Calculated properties

We ran r2SCAN+D4 on Cu2MoBr6 in R-3 and found that its cell volume per atom is 26.0 Å^3/atom.
When the (11-23) surface of PaSc3Ru3 in R3m is calculated with r2SCAN, the surface energy σ is 1.61 J/m2.
When the (110) surface of La3B2N4 in Immm is calculated with RPBE, the energy of oxygen adsorption with the revised Perdew–Burke–Ernzerhof (RPBE) functional is -2.567 eV.
We ran r2SCAN+rVV10 on TiPt8 in I4/mmm and found that its cell volume per atom is 15.0 Å^3/atom. Measurements on TiPt8 (I4/mmm) find a volume of 14.96 Å³/atom (diffraction).
We ran r2SCAN on the (101) surface of Sr4Zr3TiO12 in P21 and found that its surface energy σ is 1.32 J/m2.
We ran r2SCAN+rVV10 on the (011) surface of AsSe2S in P1 and found that its semi-local DFT electron affinity (EA) is 4.84 eV and its E_vac − E_VBM (semilocal DFT) is 5.23 eV.
We ran BEEF-vdW, on RPBE's structures on the (0001) surface of BiPd2Te3 in P-3m1 and found that its BEEF-vdW hydrogen adsorption energy E_ads is 0.46 eV, its BEEF-vdW sulfur adsorption energy E_ads is 0.12 eV and its difference in adsorption energies ΔE_ads(H) − ΔE_ads(S) at the BEEF-vdW level is 0.34 eV.
When delafossite AgInO2 in R-3m is calculated with a fit to the RPA's screening (on r2SCAN's bands), the screening wavenumber is 1.37 Å⁻¹.
When Na2MnSe2 in Ibam is calculated with r2SCAN, the modulus of rigidity is 14 GPa and the Young's modulus is 36 GPa.
When interstitial sodium in rock-salt PbS is calculated with the study of a defect (r2SCAN+rVV10, against HSE06's band edges), the E_form (mid-gap Fermi level, growth conditions favoring the defect) is 1.03 eV and the energy to form the interstitial from its elemental reservoir at a mid-gap Fermi level is -0.20 eV.
We ran HSE06 on Bi6O8S in R-3 (remark: with spin-orbit coupling) and found that its energy above the lowest-energy combination of other phases is 105 meV per atom.
We ran r2SCAN+rVV10 on the neutral magnesium vacancy in Mg3Al2Se6 in R3 and found that its change in total supercell magnetisation on introducing a vacancy is 0.00 Bohr magnetons.
We ran r2SCAN on the (213) surface of ZrTi2Co3 in P4/mmm and found that its WF is 3.59 eV.
When SrSc2O2 in I4/mmm is calculated with r2SCAN+rVV10, the incompressibility is 46 GPa.
When Cu2CdSiS4 in Pmn21 is calculated with r2SCAN+rVV10, the electron density-of-states effective mass is 0.24 m_0, the hole DOS mass is 1.34 m_0, the smallest splitting between the lowest and next conduction bands near the conduction band minimum is 0.62 eV, the lightest principal electron mass is 0.21 m_0, the m*_e along the heaviest axis is 0.31 m_0 and the magnitude of the exchange splitting of the conduction band edge is 0.00 eV.
When K6Si2O7 in P21/c is calculated with r2SCAN, the incompressibility is 46 GPa.